DFT results

Compound	Space group	System	Functional	Result	measured
spinel Co$_3$S$_4$	-	-	PBE0	enthalpy of formation -0.64 eV/atom	formation enthalpy = -358.99 kJ/mol (298 K)
monoclinic InSb$_2$Se$_4$Br	C2/m	based on the r²SCAN-rVV10 crystal structure	CAM-B3LYP	calculated energy band gap 3.90 eV	band gap = 1.35 eV (UV-vis diffuse reflectance)
BIBO (BiB$_3$O$_6$)	-	-	optB88-vdW	bulk modulus B 49 GPa	bulk modulus = 38 GPa (high-pressure powder XRD)
spinel CdFe$_2$O$_4$	Fd$\bar{3}$m	-	DFT (PBE)	enthalpy of formation -1.14 eV/atom	formation enthalpy = -1065 kJ/mol (298 K)
orthorhombic Rb$_3$Ti$_3$O(PO$_4$)$_3$(P$_2$O$_7$)	Pca2$_1$	-	MS2	volume per atom 13.9 Å³/atom	-
Na1 O6 Sc1 Se2	#62	-	HSEsol	calculated energy band gap 5.35 eV	optical gap = 5.5 eV (298 K, UV-vis diffuse reflectance)
monoclinic K$_2$CuGa$_3$Se$_6$	C2/c	-	BEEF-vdW	enthalpy of formation -0.82 eV/atom	-
brucite Mg(OH)$_2$	-	-	r2SCAN+rVV10	frequency of the highest optical mode at Γ with LO–TO splitting 3844 1/cm	-